Calculated properties

With r²SCAN+D3(BJ)-ATM, we obtain for beta-InSe a computed largest E_g near the Fermi energy of 0.914 eV and a computed HOMO-LUMO gap of 0.914 eV. Measurements on InSe (P63/mmc) find a band gap of 1.27 eV (300 K, optical absorption).
Calculations on Hf incorporated on the Zr sublattice in cubic Laves phase ZrMo2 (1 in 8) with r2SCAN yield a DOS within ~0.4 eV of E_F of 0.567 states/eV per atom.